Calculated properties

| formula | symmetry | case | measured | functional | remark | result |
|---|---|---|---|---|---|---|
| Fe-Pt-Mn compound Fe4Pt3Mn | Pmmm | - | - | r²SCAN | - | calculated E_gap 0.00 eV |
| Ti-Fe-Ir compound TiFe4Ir | F-43m | moments aligned in the same direction | - | WC | - | electronic density of states near the Fermi level (within about 0.2 eV) 1.243 states/eV per atom; DOS spin polarization near EF -5.80 %; maximum atom-resolved spin moment 1.627 μB |
| In2Al5P7 (indium aluminum phosphide) | R3m | in the unit cell of Ga2Al5P7 | - | HLE17 | - | calculated E_gap 1.99 eV |
| NaAc2OsSe6 | Fm-3m | - | - | PBEsol | without LO-TO splitting | highest phonon wavenumber at q = 0 (without LO–TO splitting) 327 cm^-1 |
| Ca-Pd-Ga-Sn compound Ca2Pd2GaSn3 | Cm | - | - | PBEsol | - | electronic density of states near the Fermi level (within about 0.2 eV) 0.368 states/eV per atom |
| δ-GaSe | - | - | GaSe (P-6m2): bulk modulus = 34 GPa (give or take 2, by compression) | PET-OMat-S+D3(BJ) (machine-learned potential) | - | bulk modulus K 31 GPa |
| Pb3SnMgTe5 (lead tin magnesium telluride) | R3m | - | - | MACE-MPA-0 (machine-learned potential) | - | cell volume per atom 33.2 Å^3/atom |
| Co | Fm-3m | tetrahedral magnetic structure | Co (fcc, Fm-3m): saturation moment per atom = 1.8 μB | WC | - | net spin moment 0.00 μ_B/atom |
| W-Ni-Ga compound W6NiGa | Pm-3 | ε_biax = +1.2% in the (110) plane | - | PBEsol | - | electronic density of states near the Fermi level (within about 0.2 eV) 0.573 states/eV per atom; strain-induced change in total energy 6.190 meV atom⁻¹; mean biaxial stress (tension positive) 5.614 GPa |
| CuGaTi2Se6 (copper gallium titanium selenide) | R3 | - | - | MACE-MPA-0 (machine-learned potential) | - | cell volume per atom 21.1 Å^3/atom |
| Al3BN6Sc2 | R3 | ε_biax = +2% in the (0001) plane | - | PBEsol | - | lattice strain Δd/d0 of the (0001) planes -2.301 % |
| WO3 (tungsten oxide) | R-3c | - | WO3 (phase not stated): band gap = 2.8 eV (orthorhombic) | HSE06 | - | calculated E_gap 2.13 eV |